Computed values

tetragonal CoGa2 (No. 123), +1% (110) biaxial strain
functional: HSE
computed bandgap energy: 0.00 eV

Ag3As11 (Cm), +2% biaxial strain in the (001) plane, other dimensions held
functional: HSE
computed bandgap energy: 0.88 eV

cubic mercuric sulfide (HgS) (No. 225), lattice parameters set to PbS values
functional: HSE
density of states N(E) averaged over approximately EF ± 0.2 eV: 0.484 states/eV per atom
average Fermi velocity: 3.789 10⁵ m/s

rhombohedral LaNiSi2 (No. 160), lattice parameters set to SrNiSi2 values
functional: HSE
computed bandgap energy: 0.00 eV

rhombohedral SnSb2Te4 (No. 166), -2.4% (0001) biaxial strain
functional: r2SCAN+rVV10
mean atomic volume: 31.9 A^3/atom
lab value: unstrained SnSb2Te4 (R-3m): volume 31.94 Å³/atom (diffraction)

chalcopyrite ZGP (No. 122)
functional: HLE16
mean electronic dielectric constant ε∞: 9.016
long-wavelength index of refraction (isotropic average): 3.003
lab value: electronic permittivity 10.07 (chalcopyrite), refractive index 3.09 (chalcopyrite)

orthorhombic CSe (No. 62), under 1 GPa pressure
functional: vdW-DF2
remark: without LO-TO splitting
top zone-centre optical mode: 985 cm-1

HfAgCu4 (F-43m)
functional: GGA-PBEsol
mean atomic volume: 13.5 A^3/atom

tetragonal CuBiO4 (No. 82)
functional: r²SCAN
mean atomic volume: 14.3 A^3/atom

tetragonal La2Zn2PSbO2 (No. 99), ε = +3% along [100], all other strain components zero
functional: HSE
computed bandgap energy: 0.62 eV

tetragonal trilithium niobate (Li3NbO4) (No. 139)
functional: GGA-PBEsol
computed minimum direct band gap: 1.180 eV

orthorhombic TaMo3 (No. 71), strained +4.5% in shear between [010] and [001]
functional: r²SCAN
lowest zone-center optical phonon frequency (negative if imaginary): 163.7 cm-1

orthorhombic Li2MgCdBiSb (No. 25)
functional: AM05
remark: doubtful: it includes the strain energy of another functional's geometry
ΔEf: -0.37 eV atom⁻¹

trigonal TaNb2VC4 (No. 156)
functional: r2SCAN+rVV10
computed bandgap energy: 0.00 eV

tetragonal ScInAl2N4 (No. 115)
functional: SevenNet-0 (machine-learned potential)
shear modulus (VRH average): 70.77 GPa
isotropic Young's modulus in the Voigt–Reuss–Hill (VRH) scheme: 185.9 GPa
elastic stiffness c11: 284.8 GPa
elastic stiffness c12: 69.94 GPa
elastic stiffness c13: 137.4 GPa
elastic stiffness c33: 233.3 GPa

trigonal Al2BP2As (No. 156), -1.5% biaxial strain parallel to (10-10), zero out-of-plane strain
functional: evGW0@r2SCAN
computed bandgap energy: 1.82 eV

tetragonal RbNaMg2P2 (No. 99)
functional: GGA-PBEsol
electron band mass: 0.19 m₀

trigonal NiCo2Ge2 (No. 156)
functional: HSE
density of states N(E) averaged over approximately EF ± 0.2 eV: 0.274 states/eV per atom
shear modulus (VRH average): 78.06 GPa
isotropic Young's modulus in the Voigt–Reuss–Hill (VRH) scheme: 206.1 GPa
elastic stiffness c11: 322.1 GPa
elastic stiffness c12: 188.1 GPa
elastic stiffness c13: 79.48 GPa

tetragonal ScAg2In4 (No. 123)
functional: r2SCAN+rVV10
mean atomic volume: 21.7 A^3/atom

tetragonal Ta4Nb4NiPd3 (No. 107)
functional: AM05
density of states N(E) averaged over approximately EF ± 0.4 eV: 0.774 states/eV per atom

orthorhombic K2Pt3Se4 (No. 69)
functional: HSE
computed minimum direct band gap: 2.020 eV
hole conductivity effective mass (directional harmonic mean): 0.704 m₀

hexagonal LaGa2 (No. 191)
functional: vdW-DF2
density of states N(E) averaged over approximately EF ± 0.2 eV: 0.566 states/eV per atom
average Fermi velocity: 4.467 10⁵ m/s

SiO2 (C2)
functional: HSE
computed minimum direct band gap: 7.533 eV
lab value: SiO2 (P42/mnm): optical gap 8.75 eV (single crystal, 290 K, optical absorption threshold)

MgMoSe4 (C2/c), +3% biaxial strain in the (010) plane
functional: HSE03
computed bandgap energy: 0.37 eV